compound & space group & case & functional & remark & cell volume per atom [Å3/atom] & experiment \\
\hline
Ca4LaYN4 (calcium lanthanum yttrium nitride) & P2/m & - & PET-OMat-S (machine-learned potential) & - & 21.4 & - \\
Cs2Mg2SbBi & P4mm & - & DFT-HSE06 & - & 37.8 & - \\
SiGe & Fmmm & - & DFT (LDA) & - & 22.2 & - \\
WGeSi & C2/c & - & PET-OMat-S (machine-learned potential) & - & 14.6 & - \\
CdIn2SiN4 & I-42m & - & DFT (LDA) & - & 13.3 & - \\
ZnZrO3 (zinc zirconium oxide) & Pnma & - & SevenNet-0 (machine-learned potential) & - & 11.9 & - \\
Nb3CN2 & Cm & - & PET-OMAD-S (machine-learned potential) & - & 10.9 & - \\
Ba2BiTaO6 (barium bismuth tantalum oxide) & C2/m & ε_[001] = +1%, uniaxial & PET-OMat-S (machine-learned potential) & - & 16.3 & - \\
KMg4SbBi2 & P4/mmm & ε_[001] = +0.8%, uniaxial & PET-OMAD-S (machine-learned potential) & - & 30.6 & - \\
cubic perovskite KZnF3 & - & - & AFQMC & - & 13.3 & volume 13.29 Å³/atom (diffraction) \\
ScSi2 & P21/m & - & r2SCAN+D3(BJ) & - & 16.5 & ScSi2 (P6/mmm): volume 14.97 Å³/atom (diffraction) \\
InGaS2Se & Cm & +0.75% equibiaxial strain in (001) & DFT-HSE06 & - & 25.9 & - \\
Mn-Fe compound Mn2Fe3 & Fmmm & - & DFT-HSE06 & doubtful: it relaxed to a cell whose proportions differ from the given one's by over 8% & 14.5 & - \\
LiThNSe & R-3m & - & r2SCAN+D4 & - & 19.0 & - \\
Rb2KTcO4 & I-4 & at 10 GPa & PET-OMat-S (machine-learned potential) & - & 16.9 & - \\
SrAuSb (strontium gold antimonide) & P-6m2 & ε_[11-20] = -1.6%, uniaxial & BEEF-vdW & - & 29.5 & unstrained SrAuSb (P63/mmc): volume 27.40 Å³/atom (diffraction) \\
Na2HgSiSe4 & I-42m & - & HISS & - & 27.9 & - \\
Ta3NbN4 (tantalum niobium nitride) & Pmm2 & - & DFT-r2SCAN & - & 10.8 & - \\
HfW2C3 (hafnium tungsten carbide) & P-3m1 & - & LAK & - & 11.1 & - \\
Zr-Cu-Ag compound Zr4CuAg & P4/mmm & - & DFT-PBEsol & - & 19.6 & - \\
Mg-Ni-Al compound MgNi2Al & P6_3/mmc & - & DFT-HSE06 & - & 13.9 & - \\
Ti2WC2Si & P-6m2 & - & DFT-PBEsol & - & 11.7 & - \\
Ni2CuIn & I4/mmm & - & SCAN & - & 12.7 & - \\
InGaBSb3 & Imm2 & - & DFT-r2SCAN & - & 26.9 & - \\
Mg2ScWO6 (magnesium scandium tungsten oxide) & R3 & - & DFT-r2SCAN & - & 10.9 & - \\
Ba-Ir-Pd compound BaIr2Pd & R3m & - & MACE-MPA-0 (machine-learned potential) & - & 24.1 & - \\
La-Co-Al compound LaCoAl5 & P4/mmm & - & MACE-MPA-0 (machine-learned potential) & - & 18.4 & - \\
Nb-V-Mo compound Nb5VMo2 & C2 & ε_[100] = -1.5%, uniaxial & r2SCAN+rVV10 & - & 16.6 & - \\
ZrTa2GaC2 (zirconium tantalum gallium carbide) & P6_3mc & - & DFT-PBEsol & - & 13.7 & - \\
Ti3VC2Sb2 & P3m1 & - & PET-OMAD-S (machine-learned potential) & - & 14.1 & - \\
TaMo2SiC4 & P3m1 & - & DFT-r2SCAN & - & 12.5 & - \\
Cs4TlCl5 (cesium thallium chloride) & I4 & - & PET-OMat-S (machine-learned potential) & - & 42.6 & - \\